First-principles data

Cd5STe4 (space group Cm) was studied in DFT (PBEsol), where its calculated largest energy gap near the Fermi level equals 0.256 eV and its calculated energy gap between occupied and unoccupied states equals 0.256 eV.

In the lab, undoped BN (P-6m2) shows an optical gap of 6.04 eV (deep-UV cryogenic micro-photoluminescence of the exciton). Within rev-vdW-DF2, a neutral N monovacancy (site 2 of 2) in hexagonal BN (space group P-6m2, #187) (36-atom supercell at -3% (0001) epitaxial strain) is found to have a calculated largest energy gap near the Fermi level of 2.388 eV and a calculated energy gap between occupied and unoccupied states of 0.060 eV.

monoclinic ordered ZnS0.6Te0.4 (space group C2, #5) was studied in HSEsol, where its calculated largest energy gap near the Fermi level equals 2.530 eV and its calculated energy gap between occupied and unoccupied states equals 2.530 eV.

Ga substituting for Si (site 1 of 2) in GeSi5N8 (space group I-4) (1 in 10) was studied in DFT (PBEsol), where its calculated largest energy gap near the Fermi level equals 3.405 eV and its calculated energy gap between occupied and unoccupied states equals 0.000 eV.

O on the N site (next to 3 In and 3 Y) in trigonal YInN2 (space group P-3m1, #164) (O doping level: 5.56%) was studied in RPBE, where its calculated largest energy gap near the Fermi level equals 0.886 eV and its calculated energy gap between occupied and unoccupied states equals 0.000 eV.

Experiment gives undoped GaN (P63mc) a band gap of 3.4 eV (bulk). Within DFT (PBE), C on the N site in orthorhombic GaN (space group Cmc21, #36) (6.25% C-doped, under +1.2% (11-20) epitaxial strain) is found to have a calculated largest energy gap near the Fermi level of 1.932 eV and a calculated energy gap between occupied and unoccupied states of 0.000 eV.

Within DFT (r2SCAN), a neutral Cl vacancy (12-fold site) in orthorhombic BaCl2 (space group Pnma) (24-atom cell) is found to have a calculated largest energy gap near the Fermi level of 4.254 eV and a calculated energy gap between occupied and unoccupied states of 0.875 eV.

A freestanding sheet of WS2 was studied in DFT (LDA), where its calculated largest energy gap near the Fermi level equals 1.749 eV and its calculated energy gap between occupied and unoccupied states equals 1.749 eV.

Within DFT (PBEsol), Se on the Te site (site 3 of 3) in trigonal ordered MgS0.25Te0.75 (space group P3m1, #156) (1 of 12 replaced) (remark: doubtful) is found to have a calculated largest energy gap near the Fermi level of 1.704 eV.

In the lab, AgCuS (room-temperature orthorhombic (beta), Cmc21) shows a band gap of 0.9 eV (optical diffuse reflectance). Within TPSS, AgCuS (space group Pnma) is found to have a calculated largest energy gap near the Fermi level of 0.559 eV and a calculated energy gap between occupied and unoccupied states of 0.559 eV.

A neutral Ga monovacancy in a sheet of ordered In0.5Ga0.5S (36-atom supercell) was studied in hybrid DFT (HSE06), where its calculated largest energy gap near the Fermi level equals 1.937 eV, its calculated energy gap between occupied and unoccupied states equals 0.201 eV and its maximum atom-resolved spin moment equals 0.070 μ_B.

F substituting for O (site 2 of 6) in La3YO6 (space group P3m1) (16.7% F) was studied in hybrid DFT (HSE06) (remark: doubtful: the moment doesn't fit the electron count, so bands are partly filled on this k-mesh), where its calculated largest energy gap near the Fermi level equals 3.746 eV, its calculated energy gap between occupied and unoccupied states equals 0.000 eV, its net spin magnetic moment per cell equals 0.874 μ_B and its maximum atom-resolved spin moment equals 0.300 μ_B.

Within DFT (PBEsol), Ga on the Cd site in rhombohedral ordered Cd0.5Zn0.5Te (space group R3m, #160) (1 of 7 replaced) is found to have a calculated largest energy gap near the Fermi level of 0.440 eV and a calculated energy gap between occupied and unoccupied states of 0.000 eV.

Within DFT (r2SCAN), Si on the P site (next to 3 Ga and 1 In) in trigonal InGa2P2As (space group P3m1, #156) (Si doping level: 12.5%) is found to have a calculated largest energy gap near the Fermi level of 1.183 eV and a calculated energy gap between occupied and unoccupied states of 0.000 eV.

In the lab, TiO2 (anatase, I41/amd) shows a band gap of 3.2 eV. Within DFT (LDA), trigonal TiO2 (space group P3121, #152) is found to have a calculated largest energy gap near the Fermi level of 3.266 eV and a calculated energy gap between occupied and unoccupied states of 3.266 eV.

Pb substituting for Bi in a sheet of GeBiInTe4 (under +1% of biaxial strain in its plane, 1 in 4) was studied in PBE0 (remark: doubtful: the run may have ended in a false, metastable or unconverged electronic or spin state), where its calculated largest energy gap near the Fermi level equals 0.719 eV, its calculated energy gap between occupied and unoccupied states equals 0.000 eV, its net spin magnetic moment per cell equals 1 μ_B and its maximum atom-resolved spin moment equals 0.065 μ_B.

A neutral Zn-on-Mo antisite in Ba2ZnMoO6 (space group Fm-3m) (40-atom cell) was studied in HSEsol, where its calculated largest energy gap near the Fermi level equals 2.807 eV and its calculated energy gap between occupied and unoccupied states equals 0.000 eV.

Within B3LYP, a neutral Lu monovacancy in orthorhombic LuYAl2O6 (space group Imm2, #44) (40-atom supercell) is found to have a calculated largest energy gap near the Fermi level of 5.088 eV, a calculated energy gap between occupied and unoccupied states of 0.834 eV, a net spin magnetic moment per cell of 3 μ_B and a maximum atom-resolved spin moment of 0.666 μ_B.

A sheet of GeTiO3 was studied in DFT (PBEsol), where its calculated largest energy gap near the Fermi level equals 1.723 eV and its calculated energy gap between occupied and unoccupied states equals 1.723 eV.

A neutral As monovacancy (next to 1 Al and 3 B) in trigonal BAl3P2As2 (space group P3m1, #156) (32-atom supercell) was studied in HSE06@PBE, where its calculated largest energy gap near the Fermi level equals 0.849 eV, its calculated energy gap between occupied and unoccupied states equals 0.849 eV, its net spin magnetic moment per cell equals 1 μ_B and its maximum atom-resolved spin moment equals 0.179 μ_B.

trigonal LaYO3 (space group P3m1, #156) was studied in PBE0@PBE, where its calculated largest energy gap near the Fermi level equals 6.585 eV and its calculated energy gap between occupied and unoccupied states equals 6.585 eV.

monoclinic Si2GeN4 (space group P21/m, #11) was studied in DFT (PBEsol), where its calculated largest energy gap near the Fermi level equals 3.650 eV and its calculated energy gap between occupied and unoccupied states equals 3.650 eV.

B on the C site in minrecordite (CaZnC2O6) (1 of 8 replaced) was studied in PW91, where its calculated largest energy gap near the Fermi level equals 4.005 eV and its calculated energy gap between occupied and unoccupied states equals 0.048 eV.

Within DFT (PBE), Ta on the Zr site in hexagonal Mg2Zr3O8 (space group P63mc, #186) (1 of 6 replaced) is found to have a calculated largest energy gap near the Fermi level of 3.579 eV and a calculated energy gap between occupied and unoccupied states of 0.000 eV.

Within vdW-DF-C09, WMoTe4 (space group P-3m1) is found to have a calculated largest energy gap near the Fermi level of 0.731 eV and a calculated energy gap between occupied and unoccupied states of 0.731 eV.

Br on the Se site in a sheet of SnSe2 (Br doping level: 12.5%) was studied in DFT (PBEsol), where its calculated largest energy gap near the Fermi level equals 0.779 eV and its calculated energy gap between occupied and unoccupied states equals 0.000 eV.

tetragonal ordered Hf0.5Zr0.5O2 (space group I41/a, #88) was studied in BLYP, where its calculated largest energy gap near the Fermi level equals 4.207 eV and its calculated energy gap between occupied and unoccupied states equals 4.207 eV.

In the lab, undoped B6As (R-3m) shows a band gap of 3.47 eV (0 K, photoluminescence at 8-294 K). Within DFT (r2SCAN), Si on the B site (next to 6 B) in boron subarsenide (B6As) (1 of 24 replaced) is found to have a calculated largest energy gap near the Fermi level of 2.211 eV and a calculated energy gap between occupied and unoccupied states of 0.000 eV.

Within DFT (r2SCAN), Si3Ge3N8 (space group Pm) is found to have a calculated largest energy gap near the Fermi level of 3.812 eV and a calculated energy gap between occupied and unoccupied states of 3.812 eV.

Within HSEsol, Sb on the Mg site (site 2 of 3) in trigonal Mg3Cd3SeTe5 (space group P3m1, #156) (1 of 9 replaced) (remark: doubtful) is found to have a calculated largest energy gap near the Fermi level of 1.316 eV.

Experiment gives undoped Na2PdC2 (P-3m1) a smallest direct gap of 2.09 eV (powder, diffuse reflectance). Within DFT (PBEsol), B substituting for C in Na2PdC2 (space group P-3m1) (under -2% of biaxial strain in the (0001) plane (on the ordered crystal's own axes), 1 in 12) is found to have a calculated largest energy gap near the Fermi level of 0.429 eV and a calculated energy gap between occupied and unoccupied states of 0.000 eV.

In the lab, Ga0.6Al0.4N (alloy, wurtzite, P63mc) shows a band gap of 4.22 eV (film, 295 K, optical transmission). rhombohedral ordered Ga0.6Al0.4N (space group R3m, #160) was studied in HSEsol, where its calculated largest energy gap near the Fermi level equals 3.620 eV and its calculated energy gap between occupied and unoccupied states equals 3.620 eV.